GGA-PBE gives cubic BaF2 (Fm-3m) (+3% uniaxial strain along [110]) a mean atomic volume of 20.1 Å³/atom. Experimentally, unstrained BaF2 (Fm-3m) has a volume of 19.86 Å³/atom (diffraction).

rVV10 gives ZrO2 (P42/nmc) a mean atomic volume of 11.7 Å³/atom. Measurements on it find a volume of 11.13 Å³/atom (diffraction).